Computed values

tetragonal K3AsS4 (I-42m) by DFT (r2SCAN) (remark: doubtful) => hole effective mass mh* harmonically averaged over directions 5.542 mₑ
tetragonal Pd11Sc9 (I4/m), pressure: 4 GPa by DFT (PBEsol) => electronic density of states near the Fermi level (within about 0.4 eV) 0.625 states/eV per atom
Y2ScAlN4 (C2/m), -1% uniaxial strain along [010] by PET-MAD-S 1.6 (machine-learned potential) => average volume per atom 12.2 Å³ per atom
YSc4Ir5 (P4/mmm) by DFT (r2SCAN) => formation enthalpy -1.08 eV per atom
tetragonal Co4TaSi5 (P4/mmm) by PET-OMat-S (machine-learned potential) => lowest q = 0 optical phonon frequency ν_opt (minus sign if imaginary) 52.46 cm-1
monoclinic GaFe5 (C2/m), FM by DFT (r2SCAN) => average volume per atom 12.0 Å³ per atom
coesite (SiO2), (010) in-plane biaxial strain of +0.8% by DFT (LDA) => calculated smallest direct gap 5.782 eV; vs lab value: unstrained SiO2 (P42/mnm): optical gap = 8.75 eV (single crystal, 290 K, optical absorption threshold)
monoclinic In2Ni2Sr (C2/m) by PET-OMat-S (machine-learned potential) => incompressibility 55 GPa